DFT results

| crystal | symmetry | system | functional | remark | result | measured |
|---|---|---|---|---|---|---|
| MnIr2Ge | Fm-3m | - | PBEsol+SOC | - | DOS within ~0.2 eV of EF 0.639 states/eV per atom; largest single-site spin moment (m_max) 3.576 μB; maximum absolute local orbital moment 0.061 μB | - |
| Sc2Y2GaAs5 | R-3m | - | DFT (r2SCAN) | - | DOS within ~0.2 eV of EF 0.162 states/eV per atom | - |
| B11 TiAu | P4/nmm | -1% biaxial strain in the (001) plane | DFT (r2SCAN) | - | DOS within ~0.2 eV of EF 0.477 states/eV per atom; Fermi-surface average of vF 4.350 10⁵ m/s; E_strain 1.728 meV atom⁻¹; average in-plane normal stress (+ tensile, − compressive) -1.608 GPa | - |
| TaRuPd4 | F-43m | on the lattice of TaRuNi4 | MS-B86bl | - | DOS within ~0.2 eV of EF 0.762 states/eV per atom | - |
| Rh4CuAl5 | P4/mmm | +2.4% biaxial strain in the (001) plane | DFT (r2SCAN) | doubtful | DOS within ~0.2 eV of EF 0.321 states/eV per atom | - |
| Zr2MoSi2 | P4/mbm | - | DFT-PBEsol | - | DOS within ~0.2 eV of EF 0.360 states/eV per atom; shear modulus (VRH average) 114.7 GPa; Young's modulus (Voigt–Reuss–Hill average) 282.5 GPa; C11 321.1 GPa; C12 122.2 GPa; C13 110.3 GPa | - |
| Cu2Ge | Fm-3m | - | DFT-PBEsol | - | DOS within ~0.2 eV of EF 0.375 states/eV per atom; Fermi-surface average of vF 10.49 10⁵ m/s; shear modulus (VRH average) 20.45 GPa; Young's modulus (Voigt–Reuss–Hill average) 57.93 GPa; C11 131.7 GPa; C12 107.7 GPa | - |
| Ca2Ir4ZnGe3 | P-4m2 | - | hybrid DFT (HSE06) | - | DOS within ~0.2 eV of EF 0.270 states/eV per atom | - |
| Co3Ge | Cmcm | no spin | SOGGA11 | - | DOS within ~0.2 eV of EF 2.323 states/eV per atom; ΔE vs. the FM-initialized calculation 103.0 meV per Co atom | - |
| PbSnBi2 | Fm-3m | - | PBEsol+D3 | - | DOS within ~0.2 eV of EF 0.658 states/eV per atom; Fermi-surface average of vF 10.33 10⁵ m/s | - |
| AlB2-type TaB2 | P6/mmm | - | DFT-PBEsol | - | DOS within ~0.2 eV of EF 0.326 states/eV per atom; Fermi-surface average of vF 8.903 10⁵ m/s | - |
| Rh | - | -2% biaxial strain in the (110) plane | HISS | - | DOS within ~0.2 eV of EF 0.721 states/eV per atom; Fermi-surface average of vF 9.034 10⁵ m/s; E_strain 20.77 meV atom⁻¹; average in-plane normal stress (+ tensile, − compressive) -12.88 GPa | - |
| Ti3Cu4 | I4/mmm | - | DFT (r2SCAN) | - | DOS within ~0.2 eV of EF 0.381 states/eV per atom; DOS spin polarization near EF -8.60 %; largest single-site spin moment (m_max) 0.397 μB | ordered moment = 0.17 μB (single crystal, for Ti, 5 K, single-crystal neutron diffraction) |
| Y2VNiO6 | R-3 | - | DFT (r2SCAN) | doubtful | DOS within ~0.2 eV of EF 0.457 states/eV per atom; DOS spin polarization near EF -100 %; largest single-site spin moment (m_max) 1.597 μB | - |
| SnGe2S4Te2 | Cm | on the lattice of Ti2SnS4Te2 | r²SCAN+rVV10 | - | DOS within ~0.2 eV of EF 0.214 states/eV per atom | - |
| ZrNi3Ge2Si2 | Pm | +1.8% shear strain between [010] and [100] | MS0 | - | DOS within ~0.2 eV of EF 0.372 states/eV per atom | - |
| Ba2Pt2Pd2P3 | I-4m2 | on the lattice of Ca2Pt2Pd2P3 | AM05 | - | DOS within ~0.2 eV of EF 0.497 states/eV per atom | - |
| LuBi | Pm-3m | - | rMS-RPBEl | - | DOS within ~0.2 eV of EF 0.865 states/eV per atom | - |
| IrAgCuAl5 | P3m1 | - | OFR2 | - | DOS within ~0.2 eV of EF 0.327 states/eV per atom | - |
| Hf4RuAlC2 | P-6m2 | - | DFT-PBEsol | - | DOS within ~0.2 eV of EF 0.528 states/eV per atom | - |
| V4GaGe | P4/mmm | - | r²SCAN+rVV10 | - | DOS within ~0.2 eV of EF 0.711 states/eV per atom | - |
| MoB3 | R-3m | - | DFT (r2SCAN) | - | DOS within ~0.2 eV of EF 0.114 states/eV per atom; shear modulus (VRH average) 232.3 GPa; Young's modulus (Voigt–Reuss–Hill average) 545.5 GPa; C11 625.6 GPa; C12 102.0 GPa; C13 161.6 GPa | - |
| MnO2 | Pnnm | +1.5% biaxial strain in the (001) plane, other dimensions held | DFT (LDA) | - | DOS within ~0.2 eV of EF 0.263 states/eV per atom; largest single-site spin moment (m_max) 2.611 μB | unstrained MnO2 (rutile, P42/mnm): ordered moment = 2.34 μB (for Mn, neutron scattering) |
| InCu2SnBi | C2/m | on the lattice of InAu2SnBi | DFT-PBEsol | - | DOS within ~0.2 eV of EF 0.416 states/eV per atom | - |
| rutile WO2 | P42/mnm | at 3 GPa | DFT-PBEsol | - | DOS within ~0.2 eV of EF 0.284 states/eV per atom | - |
| Pt2CuGa | P4/mmm | - | DFT (LDA) | - | DOS within ~0.2 eV of EF 0.192 states/eV per atom | - |
| V3W5 | Im-3m | +1.2% uniaxial strain along [111] | DFT (r2SCAN) | - | DOS within ~0.2 eV of EF 0.563 states/eV per atom; σ_uniaxial (tensile > 0) 2.738 GPa | - |
| BaAgAl6 | P4/mmm | on the lattice of BaAgZn6 | DFT-PBEsol | - | DOS within ~0.2 eV of EF 0.277 states/eV per atom | - |
| PdO2F5 | P1 | - | DFT (LDA) | - | DOS within ~0.2 eV of EF 0.648 states/eV per atom | - |
| TaTi2SiC4 | P3m1 | -1.5% biaxial strain in the (10-10) plane | r²SCAN+rVV10 | - | DOS within ~0.2 eV of EF 0.257 states/eV per atom; E_strain 5.939 meV atom⁻¹; average in-plane normal stress (+ tensile, − compressive) -5.072 GPa | - |
| Co2VSi2 | I4/mmm | on the lattice of Co2ZrSi2 | DFT (LDA) | - | DOS within ~0.2 eV of EF 1.003 states/eV per atom; largest single-site spin moment (m_max) 0.036 μB | - |
| NiAs-type NbS | - | - | r²SCAN+SOC | - | DOS within ~0.2 eV of EF 0.658 states/eV per atom; Fermi-surface average of vF 5.336 10⁵ m/s | - |